PET-OMAD-S (machine-learned potential) gives CdZnTe2 (I4/mcm) a formation energy of 0.05 eV per atom.

r2SCAN predicts that yttrium scandium nitride (YSc2N3) (C2/m) has a formation energy of -2.07 eV per atom.

PBE predicts that Pb2Cd3S4Se (Imm2) has a formation energy of -0.55 eV per atom.

LDA gives Li6NBr3 (I4/m) (initial structure: I4/m) a formation energy of -1.32 eV per atom.

r2SCAN predicts that Cu2In2SSe3 (C2) (remark: doubtful: it includes the strain energy of another functional's geometry) has a formation energy of -0.58 eV per atom.

Experiment gives LaGa2 (P6/mmm) a formation enthalpy of -207 kJ/mol (298.15 K, liquid gallium solution calorimetry). PBEsol predicts that intermetallic LaGa2 (P6/mmm) has a formation energy of -0.71 eV per atom.

MACE-MPA-0 (machine-learned potential) predicts that Pd7Al2Ga2 (P-6m2) has a formation energy of -0.62 eV per atom.

SevenNet-0+D3(BJ) (machine-learned potential) predicts that AsNbO4 (Pmn2_1) has a formation energy of -1.87 eV per atom.

Experiment gives La2Al2O6 (R-3c) a formation enthalpy of -3588 kJ/mol, or -3.7185 eV/atom (298 K). LDA gives LaAlO3 (Imma) (remark: doubtful: it includes the strain energy of another functional's geometry) a formation energy of -3.73 eV per atom.

PET-MAD-S 1.6 (machine-learned potential) predicts that Ga2AlN2P (P3m1) has a formation energy of -0.65 eV per atom.

r2SCAN predicts that intermetallic SmLaRh2Pt2 (Imm2) (remark: doubtful: it includes the strain energy of another functional's geometry) has a formation energy of -0.93 eV per atom.

SCAN gives Ga3B3As2Sb4 (Cm) (remark: doubtful: it includes the strain energy of another functional's geometry) a formation energy of 0.14 eV per atom.

When AlAs (F-43m) is measured, the formation enthalpy is -27.8 kcal/mol (298 K). PBEsol gives AlAs (aluminium arsenide) a formation energy of -0.44 eV per atom.

PBEsol gives iridium nickel silicide (IrNiSi4) (R-3m) a formation energy of -0.51 eV per atom.

PBEsol gives CsCuBr3 (cesium tribromocuprate(II)) (P6_3/mmc) a formation energy of -1.03 eV per atom.

MS2 gives tin hafnium molybdenum sulfide (SnHf2MoS8) (P3m1) (remark: doubtful: it includes the strain energy of another functional's geometry) a formation energy of -1.05 eV per atom.

MACE-MPA-0 (machine-learned potential) predicts that strontium hafnium nickel silicide (SrHfNi4Si4) (C2/m) has a formation energy of -0.63 eV per atom.

MACE-MPA-0 (machine-learned potential) predicts that cobalt nickel silicide (Co2NiSi6) (Immm) has a formation energy of -0.47 eV per atom.

LDA predicts that vanadium chromium molybdenum nitride (VCrMo4N6) (P3m1) (remark: doubtful: it includes the strain energy of another functional's geometry) has a formation energy of -1.18 eV per atom.

PBE gives Co3SiP2 (Cmc2_1) a formation energy of -0.49 eV per atom.

PET-MAD-S 1.6 (machine-learned potential) gives Si7C4Ge3 (R3m) a formation energy of 0.28 eV per atom.

r2SCAN predicts that Pb4S2SeTe (Pm) (remark: doubtful: it includes the strain energy of another functional's geometry) has a formation energy of -0.61 eV per atom.

MS2 predicts that CoNiSi4 (R-3m) (remark: doubtful: it includes the strain energy of another functional's geometry) has a formation energy of -0.28 eV per atom.

PBEsol gives PtGe4Se3Te2 (R3m) a formation energy of -0.13 eV per atom.